With PBE, we obtain for NiAsSe (No. 198) (at 16 GPa) a volume of 15 Å³/atom. As measured, NiAsSe (P213) at ambient pressure has a volume of 16.66 Å³/atom (diffraction). With PBE, we obtain for WN₂ (No. 227) (+4.5% uniaxial strain along [001], other dimensions held) (remark: doubtful) a static dielectric constant of 46. With r2SCAN+rVV10, we obtain for CdSnO₂ (No. 99) a volume of 17 Å³/atom. Calculations on ZrNb5N6 (Cmmm) (at 12 GPa) with optB88-vdW yield a theoretical band gap of 0.0 eV. Calculations on YSc₂N₃ (No. 164) (-1.6% uniaxial strain along [1-100]) with PBE (remark: without LO-TO splitting) yield a highest zone-center phonon of 606 cm-1. With HSE06@PBE, we obtain for InGa₂AlO₆ (No. 8) a theoretical band gap of 4.1 eV. With r2SCAN, we obtain for α-quartz SiO₂ (No. 154) (+2.4% biaxial strain in the (0001) plane) an electron effective mass of 0.51 m_e. As measured, SiO2 (amorphous) has an electron mass of 0.5 m_e (film, tunnelling effective mass, thermally grown thin oxide, Fowler-Nordheim tunnelling). Calculations on InGaAl₂O₆ (No. 8) with MS2 (remark: doubtful) yield a hole mass (harmonic mean over directions) of 1.282 m_e. Calculations on Pt₂CuAl (No. 123) (+3% uniaxial strain along [110]) with PET-OMAD-S (machine-learned potential) yield a volume of 14 Å³/atom. With PBE, we obtain for Hf2TiC3 (I4/mmm) (remark: doubtful: it includes the strain energy of another functional's geometry) a formation energy of -0.9 eV/atom. With PBEsol, we obtain for InAlO₃ (No. 194) (-0.5% uniaxial strain along [0001]) a lattice constant a of 3.261 Å, a lattice constant c of 11.85 Å, a density of 5.778 g/cm³, a mean distance to the nearest neighbour of 1.937 Å, a shortest distance from In to its first shell of neighbours of 2.173 Å and a longest distance from In to its first shell of neighbours of 2.173 Å. With PET-OMat-S (machine-learned potential), we obtain for Al₂TaCo₃ (No. 8) a shear modulus (Hill average) of 62.25 GPa, a Young's modulus (Hill average) of 166.0 GPa, a Poisson's ratio (Hill average) of 0.334, a longitudinal speed of sound in a polycrystal of 5.330 km/s, a transverse speed of sound in a polycrystal of 2.663 km/s and an elastic Debye temperature of 378.5 K. With PBE, we obtain for SnWO₅ (No. 6) (+2.4% uniaxial strain along [001]) a theoretical band gap of 0.6 eV. With PBEsol, we obtain for cubic SrTiO3 (Pm-3m) (+0.5% uniaxial strain along [111]) an energy relative to the unstrained cell of 0.201 meV/atom and a uniaxial stress, positive in tension of 1.384 GPa. With PBE+D3(BJ), we obtain for W₃MoSe₆Te₂ (No. 25) (+3.6% shear strain between [010] and [001]) an electron effective mass of 0.67 m_e. With LDA, we obtain for a two-dimensional (2D) nanosheet of PbZrBr₆ (+1.5% biaxial strain in its plane) a theoretical smallest direct gap of 2.648 eV. With revTPSS, we obtain for MnZn₃ (No. 187) (remark: not the ground state; doubtful: it includes the strain energy of another functional's geometry) a formation energy of 0.0 eV/atom. Calculations on LaYO₃ (No. 164) with PET-OMAD-S (machine-learned potential) (remark: doubtful: it relaxed to a cell whose proportions differ from the given one's by over 8%) yield a volume of 15 Å³/atom. Calculations on Ga₂AlPAs₂ (No. 156) with r2SCAN+D3(BJ)-ATM yield a bulk modulus of 80 GPa. With CHGNet 0.3.0 (machine-learned potential), we obtain for GaAlN₂ (No. 156) (+4.5% biaxial strain in the (0001) plane) a volume of 12 Å³/atom. With PBE, we obtain for PbCaTiSnO6 (F-43m) (remark: doubtful) a hole mass (harmonic mean over directions) of 1.343 m_e. With r2SCAN, we obtain for CoCr2O4 (F-43m) a largest spin moment on one atom of 2.888 μB. Calculations on ScIn₂AlO₆ (No. 146) (+2.4% biaxial strain in the (0001) plane) with PBEsol yield an energy relative to the unstrained cell of 14.53 meV/atom and a mean in-plane stress, positive in tension of 8.575 GPa. With PBE, we obtain for CuPt-ordered In2AsSb (R3m) (remark: doubtful: it includes the strain energy of another functional's geometry) a formation energy of -0.2 eV/atom. With PBE0, we obtain for BaTi₂O₅ (No. 5) (-3.6% biaxial strain in the (100) plane) a theoretical band gap of 4.2 eV. In the lab, unstrained BaTi2O5 (C2) shows a band gap of 3.4 eV (single crystal, optical absorption edge). With GFN1-xTB (tight binding), we obtain for Ga₄AlP₃As₂ (No. 8) a volume of 23 Å³/atom. With r2SCAN+rVV10, we obtain for In₂B₂N₃P (No. 156) (on the lattice of Ga2B2N3P) a density of states within about 0.2 eV of the Fermi level of 0.263 states/eV per atom. Calculations on rhombohedral BiAlO₃ (No. 161) with PBEsol yield a volume of 11 Å³/atom. With LDA, we obtain for ZnPbO₂ (No. 99) (-3% uniaxial strain along [100]) a hole mass (harmonic mean over directions) of 0.698 m_e, an energy relative to the unstrained cell of 0.816 meV/atom and a uniaxial stress, positive in tension of -0.549 GPa. With LDA, we obtain for GaSbSeTe₂ (No. 160) a formation energy of -0.2 eV/atom. With LDA, we obtain for TaAl₅C₄Si₂ (No. 164) a density of states within about 0.4 eV of the Fermi level of 0.246 states/eV per atom. Calculations on LuAlO₃ (No. 140) with MACE-MPA-0 (machine-learned potential) yield a volume of 10 Å³/atom.